* BaLiP [#194]: DFT-r2SCAN κl,avg (300 K) 3.148 W/m·K, basal-plane (⊥ c) lattice thermal conductivity at T = 300 K 3.322 W/m·K, c-axis lattice thermal conductivity at 300 K 2.801 W/m·K, direction-averaged lattice contribution to the thermal conductivity at 300 K with every element isotopically pure 3.178 W/m·K
* AgIn2Sc3 [#123]: DFT-PBEsol N(E) within ~0.2 eV of EF 0.858 states/eV per atom, ħω_p (directional average) 3.003 eV, free-carrier plasma energy in the ab plane 2.985 eV, c-axis Drude plasma frequency 3.037 eV, orientation-averaged ρλ product 17.40 10⁻¹⁶ Ω m², ρ0λ within the basal plane 18.48 10⁻¹⁶ Ω m²
* CuO [P42/mmc]: vdW-DF average volume per atom 12 Å³ per atom [measured: CuO (C2/c): volume = 9.85 Å³/atom (diffraction)]
* cubic perovskite BaMoO3 [#221], -0.5% uniaxial deformation along [001]: HSE12s N(E) within ~0.2 eV of EF 0.327 states/eV per atom, E_strained − E_unstrained -0.125 meV atom⁻¹, uniaxial stress (+ tensile, − compressive) 0.055 GPa
* AsCdSbSn [#160]: DFT-HSE06 single-crystal elastic constant C33 72.84 GPa, single-crystal elastic constant C44 14.89 GPa, Hill-averaged Poisson ratio 0.296, speed of sound (longitudinal, polycrystalline) 3.568 km/s, shear sound speed (polycrystalline) 1.921 km/s, elastic-constant Debye temperature TD 201.8 K
* In2S4Te [#12], -2.25% isotropic strain within the (001) plane: HSE06+D3 cell parameter a 12.29 angstrom, lattice parameter b 3.798 angstrom, unit-cell parameter c 9.621 angstrom, density 4.319 g cm⁻³, average nearest-neighbor distance 2.464 angstrom, minimum first-shell distance around S 2.393 angstrom
* TiAs2S6 [R3], -1.5% biaxial strain in the (0001) plane: HSE06+D3 (remark: without LO-TO splitting) maximum zone-center phonon frequency (no LO-TO splitting) 437 cm-1
* ordered Sc0.75Al0.25N [#221], -2.25% uniaxial deformation along [001]: B3LYP computed band-gap energy 1.8 eV
* Br2ClHK4 [#10], +1.5% isotropic strain within the (001) plane: DFT-r2SCAN average volume per atom 33 Å³ per atom
* rock-salt OZn [#225]: r²SCAN+D3(BJ)+SOC average volume per atom 10 Å³ per atom [measured: OZn (P63mc): volume = 11.90 Å³/atom (298 K, diffraction)]
* Ra2S2SeSr [#15]: optB88-vdW (remark: doubtful: it includes the strain energy of another functional's geometry) ΔEf -2.2 eV atom⁻¹
* AsGeMgP [#160]: DFT-PBEsol (remark: without LO-TO splitting) maximum zone-center phonon frequency (no LO-TO splitting) 399 cm-1
* BaO3PbSn [#9]: DFT-r2SCAN average electronic part of the relative permittivity 5.172, polarization-averaged long-wavelength refractive index 2.274
* Mg3BN3 [P4/mmm], at 12 GPa: DFT-r2SCAN lowest ω_opt(Γ) (< 0 if imaginary) 149.3 cm-1
* Si4GeSn3 [R3m], -1% biaxial strain in the (0001) plane: DFT-HSE06 N(E) within ~0.2 eV of EF 0.131 states/eV per atom, E_strained − E_unstrained 2.294 meV atom⁻¹, average in-plane normal stress (+ tensile, − compressive) -1.328 GPa
* B2Ba2CaO6 [#166]: PET-OMAD-S (machine-learned potential) lowest ω_opt(Γ) (< 0 if imaginary) 50.96 cm-1
* AlY2 [#140], using the Y2Ga cell parameters: optB86b-vdW computed band-gap energy 0.0 eV
* IrNb2Pt5 [#139]: PET-OMat-S (machine-learned potential) lowest ω_opt(Γ) (< 0 if imaginary) 61.21 cm-1
* Li2GeO3 [Cc]: DFT-PBEsol (remark: without LO-TO splitting) maximum zone-center phonon frequency (no LO-TO splitting) 774 cm-1
* AlGaMgSSeTe2 [#1]: DFT-r2SCAN average electronic part of the relative permittivity 6.024, polarization-averaged long-wavelength refractive index 2.454
* TiRuAl2 [P4/mmm]: PET-OMAD-S (machine-learned potential) Hill-averaged shear modulus GH 72.68 GPa, VRH Young's modulus 184.3 GPa, single-crystal elastic constant C11 225.6 GPa, single-crystal elastic constant C12 94.73 GPa, single-crystal elastic constant C13 102.0 GPa, single-crystal elastic constant C33 158.3 GPa
* 3R-NbSe2 [#160]: optB88-vdW N(E) within ~0.4 eV of EF 0.752 states/eV per atom
* BrO4Sb3 [#123]: LAK median optical transition energy E_med 5.910 eV
* ordered Mg0.5Hg0.5O [#166], pressurized to 4 GPa: DFT-PBEsol average volume per atom 13 Å³ per atom